DFT results

[HSE] RbCsTe in F-43m: computed Eg = 2.63 eV
[LDA] BaSn5 in P6/mmm: crystallographic density Dx = 7.21 g/cm3, electronic DOS g(EF) = 0.45 per eV per atom
[r²SCAN] LiY2CuTe4 in Pmc21: magnetic moment per atom = 0.00 μ_B/atom
[r²SCAN] SrNiO2 in Cmcm: crystallographic density Dx = 5.36 g/cm3, cohesive energy = 5.08 eV atom⁻¹
[r2SCAN+U+rVV10] W2HI5 in Amm2: ΔHf = -0.07 eV atom⁻¹
[r²SCAN] Zn3Sm2Li10 in I4/mmm: ΔHf = -0.10 eV atom⁻¹
[r²SCAN] Be3Co in Pm-3m: highest magnetic moment on any atom = 1.17 Bohr magnetons, μ0M = 0.00 T, unsigned degree of spin polarisation at EF = 0.0 %, energy change from FM to the most stable non-FM ordering = -72 meV per magnetic atom
[r2SCAN+D4] Cd(OH)2 in Pna21: volume = 9.9 Å³/atom; vs measured: Cd(OH)2 (Cm): volume = 9.85 Å³/atom (diffraction)